{"compound": "Nb2VMo", "space_group": "F-43m, cubic", "method": "HSE06", "calculated bandgap [eV]": 0.00}
{"compound": "HfNiRhIn", "space_group": "F-43m, cubic", "method": "PBEsol", "remark": "without LO-TO splitting", "highest Γ-point phonon frequency [cm^-1]": 182}
{"compound": "TiRu2Sn", "space_group": "Fm-3m, cubic", "system": "on the lattice of ZrRu2Sn", "method": "optPBE-vdW", "electronic density of states near the Fermi level (within about 0.2 eV) [states/eV per atom]": 0.218, "average Fermi velocity [10⁵ m/s]": 1.733}
{"compound": "ScIn2N3", "space_group": "Imm2", "method": "WC", "calculated bandgap [eV]": 1.03}
{"compound": "Ag2LiGaF6", "space_group": "Fm-3m", "method": "r²SCAN", "electron effective mass [m0]": 0.47}
{"compound": "CoPt2Pd", "space_group": "P4/mmm, tetragonal", "method": "HSE06", "remark": "without LO-TO splitting", "highest Γ-point phonon frequency [cm^-1]": 239}
{"compound": "SrInO6I", "space_group": "P312, trigonal", "method": "B3LYP", "lowest zone-center optical phonon frequency (negative if imaginary) [cm^-1]": 107.3}
{"compound": "SnSi6C", "space_group": "Pm, monoclinic", "system": "-2.25% biaxial strain in the (100) plane, other dimensions held", "method": "r²SCAN", "remark": "without LO-TO splitting", "highest Γ-point phonon frequency [cm^-1]": 762}
{"compound": "BaPd3Ga2", "space_group": "P6/mmm", "method": "BEEF-vdW", "calculated bandgap [eV]": 0.00}
{"compound": "Ti4IrPd", "space_group": "P4/mmm", "method": "mBEEF", "electronic density of states near the Fermi level (within about 0.2 eV) [states/eV per atom]": 0.551}
{"compound": "Pb3Hf2ZrO9", "space_group": "P3m1, trigonal", "method": "PBEsol", "Debye temperature derived from elastic moduli [K]": 347.5}
{"compound": "YInBr6", "space_group": "C2, monoclinic", "method": "SCAN+rVV10", "electron effective mass [m0]": 0.72}
{"compound": "CaSnP2O8", "space_group": "C2/m, monoclinic", "method": "HSE06", "atomic volume [Å³ per atom]": 12.8}
{"compound": "BaSrMgAs2", "space_group": "Cmc21", "method": "r²SCAN", "remark": "without LO-TO splitting", "highest Γ-point phonon frequency [cm^-1]": 269}
{"compound": "RhZn", "space_group": "Pm-3m, cubic", "system": "on the lattice of RhAl", "method": "TM", "electronic density of states near the Fermi level (within about 0.2 eV) [states/eV per atom]": 0.673, "average Fermi velocity [10⁵ m/s]": 5.296, "isotropically averaged Drude plasma energy [eV]": 7.149, "direction-averaged ρλ [10⁻¹⁶ Ω m²]": 7.337}
{"compound": "PbCl4", "space_group": "C2/c, monoclinic", "system": "at 4.5 GPa", "method": "PBEsol+D3(BJ)", "lowest zone-center optical phonon frequency (negative if imaginary) [cm^-1]": 36.21}
{"compound": "rhombohedral GdOF", "method": "r2SCAN0", "calculated bandgap [eV]": 7.60}
{"compound": "MgIr2Sn2", "space_group": "P-3m1, trigonal", "system": "+1.5% biaxial strain in the (11-20) plane", "method": "LDA (VWN)", "electronic density of states near the Fermi level (within about 0.2 eV) [states/eV per atom]": 0.407}
{"compound": "VPt", "space_group": "P4/mmm", "system": "-2% biaxial strain in the (001) plane", "method": "LDA", "electronic density of states near the Fermi level (within about 0.2 eV) [states/eV per atom]": 0.688, "average Fermi velocity [10⁵ m/s]": 4.817}
{"compound": "ZnHfO3", "space_group": "Amm2", "method": "mBJ", "calculated minimum direct band gap [eV]": 5.135}
{"compound": "TaPd2", "space_group": "Immm, orthorhombic", "expt.": "volume 15.36 Å³/atom (diffraction)", "method": "optB88-vdW", "atomic volume [Å³ per atom]": 15.8}
{"compound": "Ta3VN2", "space_group": "P3m1, trigonal", "method": "r²SCAN", "atomic volume [Å³ per atom]": 12.7}
{"compound": "Rh2PdZn3", "space_group": "P4/mmm, tetragonal", "system": "+0.5% biaxial strain in the (100) plane", "method": "r2SCAN+D3(BJ)-ATM", "electronic density of states near the Fermi level (within about 0.2 eV) [states/eV per atom]": 0.365, "strain-induced change in total energy [meV/atom]": 0.440, "⟨σ∥⟩ (tension positive) [GPa]": 1.091}
{"compound": "Mn3AuN", "space_group": "Pm-3m", "method": "r²SCAN", "remark": "not the ground state", "atomic volume [Å³ per atom]": 13.0}